First-principles data

A neutral S vacancy in PbSnS2 in Pmc21 (S-rich) was studied in HSE06+D3, where its E_f equals 2.50 eV. Within HSE, calcium metagermanate perovskite in No. 62 is found to have a calculated E_g^dir of 3.93 eV. double perovskite Sr2AlTaO6 in Fm-3m was studied in DD-RSH-CAM, where its calculated DD-RSH-CAM band gap equals 6.58 eV. An isolated Cu solute atom in N8ScZr6 in No. 225 was studied in r²SCAN, where its ΔH_sol(Cu) equals 2.26 eV, its solution enthalpy ΔH_sol of Cu at the solid solubility limit equals 2.26 eV, its misfit volume of Cu equals 3.8 Å3 and its change in heat of solution ΔH_sol on going from the elemental reference to saturation equals 0.00 eV. Vanadium replacing Si in KP3Si2 in No. 15 was studied in r²SCAN, against HSE06's band edges, where its donor depth below E_c equals 0.88 eV, its acceptor level above the VBM equals 1.62 eV and its depth ΔE of the deepest defect level from the closer of E_c and E_v equals 0.80 eV. Within r²SCAN, Mg2C3 in Pnnm is found to have an average volume per atom of 12.5 Å3/atom. bismuth metasilicate (Bi2SiO5) in No. 36 was studied in r²SCAN+D4, where its magnetic moment equals 0.00 μB/atom. Within r²SCAN, averaged at 300 K, over all directions, stannite-type copper zinc germanium sulfide is found to have an average hole effective mass of 0.78 m0. Within r²SCAN+rVV10, CaO6SnTe in No. 149 is found to have an average volume per atom of 13.3 Å3/atom. Within r²SCAN+rVV10, ordered CdTe0.5S0.5 in No. 33 is found to have a magnetic moment of 0.00 μB/atom. Within a Pourbaix diagram (r²SCAN, with tabulated energies of ions and oxides), ordered MgSe0.5S0.5 in No. 166 (pH: 7) is found to have a Pourbaix decomposition energy at pH 7 and 1.23 V of 4.18 eV/atom, a mole fraction of constituent elements other than O and H leached or evolved as gas at 1.23 V, pH 7 of 100 % and a PBR based on oxygen-containing solid products (pH 7, 1.23 V) of 0.0. Within r²SCAN+rVV10, the (11-1) surface of Ba2GeAs2 in P21/c is found to have an E_surf of 0.61 J m-2. palmierite-type barium phosphate was studied in r²SCAN, where its calculated E_g^dir equals 5.97 eV. Within r²SCAN+U, rhombohedral iron(III) fluoride (11-26) in No. 167 is found to have an E_surf of 0.77 J m-2. PtGe32Si31 in P-43m was studied in r²SCAN, where its average volume per atom equals 21.3 Å3/atom. Within derived from HSE06, and from the study of self-trapping (r²SCAN+rVV10, with the carrier's self-interaction removed), with any spin-orbit correction, H2S3Si2 in No. 114 is found to have a calculated bandgap with any SOC correction, minus the depth of the hole polaron level of 3.45 eV.